First-principles data

rutile titanium(IV) oxide in P4₂/mnm, shear strain of +1.8% between the [110] and [001] directions by r2SCAN → static dielectric constant ε_0 729.9; vs observed: unstrained TiO2 (rutile, P42/mnm): static permittivity = 100 (298 K)
MnCo2Pd in P4mm by vdW-DF-cx → magnetization M 1.81 Bohr magnetons per atom
titanium nitride (Ti₃N) in Cmmm, lattice fixed to that of Ti₃O by PBEsol → intrinsic resistivity at 300 K 26.2 μΩ cm
intermetallic NbVW in P4/nmm by AM05 → mean atomic volume 15.3 A^3/atom
intermetallic Ti₄IrAg in P4/mmm, under 2 GPa by r2SCAN → frequency of the lowest Γ-point optical mode (negative values denote imaginary frequencies) 88.44 cm-1
Pt₃TeS₂Se₃ in Cm, uniaxial strain ε = -1% along [010] by r2SCAN+D3(BJ) → DOS near E_F (about ±0.2 eV) 0.077 states/eV per atom, energy difference ΔE with respect to the unstrained lattice 0.776 meV per atom, uniaxial normal stress (compression negative) -1.230 GPa
niobium boride (Nb₂B) in R3m by HSE06 → calculated VBM–CBM gap 0.00 eV
barium strontium lutetium oxide (BaSr₂Lu₄O₉) in R3 by MACE-MPA-0 (machine-learned potential) → bulk elastic modulus 116 GPa
Rb2NaRhBr6 in P-3m1 by PBEsol → E_form -1.34 eV/atom
calcium silver cadmium silicide (CaAgCdSi₂) in I-4m2 by r2SCAN → mean atomic volume 20.1 A^3/atom
ordered Mg₃Ga₀.₅Al₀.₅ in Amm2 by r2SCAN → E_form 0.00 eV/atom
intermetallic Ta₂AgCu in P4mm by TM (remark: doubtful: the cell isn't fully relaxed) → E_form 0.25 eV/atom
Cd₃SSeTe in Imm2 by Stillinger-Weber (force field) → frequency of the lowest Γ-point optical mode (negative values denote imaginary frequencies) 74.22 cm-1
ordered In₀.₂₅Ga₀.₅Al₀.₂₅Sb in P-42m by HSE06 → calculated VBM–CBM gap 0.82 eV
Nb2O2I3Br in P1 by HSE06+D3(BJ) → bulk elastic modulus 36 GPa
strontium lanthanum oxide (SrLaO₄) in Cm by TM (remark: doubtful: a missing or small moment may come from starting with too little spin, or none) → DOS near E_F (about ±0.2 eV) 1.123 states/eV per atom
full-Heusler Co₂FeAl, (001) in-plane biaxial strain of -3%, no out-of-plane cell relaxation by HSE06 → DOS near E_F (about ±0.2 eV) 0.145 states/eV per atom, DOS spin polarization near E_F 89.65 %, maximum local spin moment 3.134 μ_B, energy difference ΔE with respect to the unstrained lattice 26.10 meV per atom, mean biaxial stress (tension positive) -14.03 GPa; vs observed: CoFe0.5Al0.5 (Pm-3m): ordered moment = 2.68 μB (film, 10 nm, for Fe, 300 K, XMCD sum rules)
B2 CoFe in Pm-3m by PBEsol → magnetization M 2.25 Bohr magnetons per atom; vs observed: saturation moment per atom = 2.35 μB (CuZn type, 0 K, ordered state)
BaHgSe2 in Amm2, +2% uniaxial strain along [100], other dimensions held by PBEsol (remark: without LO-TO splitting) → top zone-centre optical mode 232 cm-1
potassium cesium niobium oxide (K₂CsNbO₄) in I-4 by MACE-MPA-0 (machine-learned potential) → frequency of the lowest Γ-point optical mode (negative values denote imaginary frequencies) 50.97 cm-1
sodium lithium rhodium chloride (Na₂LiRhCl₆) in R3 by mBEEF (remark: doubtful: it includes the strain energy of another functional's geometry) → E_form -1.58 eV/atom
Au₂CdGeSeSTe₂ in Cm by r2SCAN → calculated VBM–CBM gap 0.27 eV
In5Sb3Te3 in Pmm2 by HSE06 → mean atomic volume 36.7 A^3/atom
GaAl₂PSb₂ in Imm2 by PBEsol → E_form -0.20 eV/atom
Cs₂AgAuTiS₄ in C222, under 0.5 GPa by r2SCAN → lattice parameter along the a axis 5.919 Å, unit cell dimension b 13.80 Å, c 6.042 Å, D_calc 5.026 g cm⁻³, mean nearest-neighbour distance 2.616 Å, smallest first-neighbour distance of silver 2.556 Å
ordered Ta₂W₀.₅Mo₀.₅Pt in Amm2 by PET-OMAD-S (machine-learned potential) (remark: without LO-TO splitting) → top zone-centre optical mode 223 cm-1
intermetallic Ti₄MoCu₃ in P4mm by PBEsol → frequency of the lowest Γ-point optical mode (negative values denote imaginary frequencies) 67.46 cm-1
ordered Zn₀.₇₅Hg₀.₂₅S₀.₇₅Se₀.₂₅ in Amm2 by PBEsol → E_form -0.62 eV/atom
intermetallic VMnIrNi in Pmmm, uniaxial strain ε = +1% along [100] by MACE-MPA-0 (machine-learned potential) (remark: without LO-TO splitting) → top zone-centre optical mode 253 cm-1
ordered ZnSe₀.₈Te₀.₂ in I-4m2 by HSEsol → mean atomic volume 23.4 A^3/atom
hexagonal trilithium phosphide in P6₃/mmc by HSE06 → mean atomic volume 14.4 A^3/atom; vs observed: volume = 14.63 Å³/atom (167 K, diffraction)
PbGeSi₈ in R3m by GFN1-xTB (tight binding) → DOS near E_F (about ±0.2 eV) 0.201 states/eV per atom